Simulation summary

Measurements on SiC (R3m) find a volume of 10.36 Å³/atom (diffraction). MS1 gives 4H-SiC (P6₃mc, hexagonal) an atomic volume of 10 Å^3/atom. DFT (r2SCAN) gives Tl2SnTe (I-42d) a heat of formation of 0.0 eV atom⁻¹. DFT-PBEsol predicts that InGa5Sb6 (P31m) has an atomic volume of 29 Å^3/atom. DFT (LDA) predicts that MgGeAs₂ (I-42d, tetragonal) (4.5 GPa) has an atomic volume of 23 Å^3/atom. In the lab, AgAlO2 (P63/mmc) shows a volume of 11.09 Å³/atom (diffraction). PET-OMat-S+D3(BJ) (machine-learned potential) gives 2H delafossite AgAlO₂ an atomic volume of 11 Å^3/atom. Experimentally, Ti (P63/mmc) has a band gap of 0 eV (a metal, no gap). hybrid DFT (HSE06) predicts that ω-Ti has a computed bandgap energy of 0.0 eV. PET-OMAD-S (machine-learned potential) predicts that K₂PbSSe (P2₁/m, monoclinic) has a bulk modulus of 15 GPa. GFN1-xTB (tight binding) predicts that GaAl₃As₄ (P-43m, cubic) (under biaxial strain of +3% in the (001) plane, other dimensions fixed) has a strain energy Es of 16.12 meV atom⁻¹ and an average of the two in-plane principal stresses (tension taken as positive) of 3.562 GPa.